First-principles data

Within r2SCAN+rVV10, CsSmTe<sub>2</sub> (P6<sub>3</sub>/mmc) is found to have a volume of 40.2 A^3/atom.

CuCd2GaS4 (Cm) was studied in r²SCAN, where its volume equals 21.9 A^3/atom.

Within r2SCAN+rVV10, CaBi<sub>4</sub>O<sub>9</sub> (P2/c) is found to have a volume of 14.4 A^3/atom.

ordered Ta<sub>0.5</sub>Nb<sub>0.5</sub>O<sub>2</sub> (P2<sub>1</sub>) was studied in HSE, where its volume equals 11.6 A^3/atom.

Na<sub>2</sub>Gd<sub>2</sub>Ti<sub>3</sub>O<sub>10</sub> (I4/mmm) was studied in r²SCAN, where its volume equals 12.0 A^3/atom.

Ag<sub>2</sub>CrF<sub>8</sub> (P-1) was studied in r²SCAN, where its volume equals 12.7 A^3/atom.

post-perovskite CaPtO<sub>3</sub> was studied in HSE, where its volume equals 11.3 A^3/atom. In experiments on it, the volume is 11.40 Å³/atom (diffraction).

ZnGaSnSb<sub>3</sub> (I-42d) was studied in r²SCAN, where its volume equals 30.7 A^3/atom.

Within r2SCAN+rVV10, CuSc<sub>2</sub>Se<sub>4</sub> (Fd-3m) is found to have a volume of 22.7 A^3/atom.

Mn<sub>2</sub>Pd<sub>5</sub>Zn (Pbam) was studied in r²SCAN, where its volume equals 14.6 A^3/atom.

Gd<sub>2</sub>WO<sub>6</sub> (P2<sub>1</sub>2<sub>1</sub>2<sub>1</sub>) was studied in r²SCAN, where its volume equals 13.4 A^3/atom.

Within r²SCAN, Ti<sub>4</sub>Zn<sub>3</sub>Al (Pmmm) is found to have a volume of 15.6 A^3/atom.

LiGdCu6O8 (P2/m) was studied in r2SCAN+U, where its volume equals 10.5 A^3/atom.

Within HSE, BaTeS3 (Pnma) is found to have a volume of 29.2 A^3/atom.

SrRhP (P2<sub>1</sub>3) was studied in r²SCAN, where its volume equals 21.2 A^3/atom.

Within r2SCAN+rVV10, Pr<sub>3</sub>Sb<sub>2</sub>Te (Immm) is found to have a volume of 32.9 A^3/atom.

K2BaSnTe4 (I-42m) was studied in r²SCAN, where its volume equals 38.2 A^3/atom.

Ho<sub>2</sub>MnSi<sub>2</sub> (C2/m) was studied in r²SCAN, where its volume equals 19.7 A^3/atom.

Within GGA-PBEsol, La2Cu2Tl (Cmmm) is found to have a volume of 23.6 A^3/atom.

La<sub>2</sub>PoI<sub>2</sub> (P-3m1) was studied in rev-vdW-DF2, where its volume equals 39.4 A^3/atom.

Within r2SCAN+rVV10, double perovskite Ba<sub>2</sub>MgMoO<sub>6</sub> is found to have a volume of 13.1 A^3/atom.

Hf3Ni3Sb4 (I-43d) was studied in r2SCAN+rVV10, where its volume equals 18.3 A^3/atom.

cadmium phosphinate (C2/c) was studied in r2SCAN+D4, where its volume equals 11.8 A^3/atom. In experiments on it, the volume is 12.05 Å³/atom (293 K, diffraction).

Within r²SCAN, bismuth scandium oxide (R3c) is found to have a volume of 13.8 A^3/atom. As measured, BiScO3 (C2) has a volume of 13.73 Å³/atom (diffraction).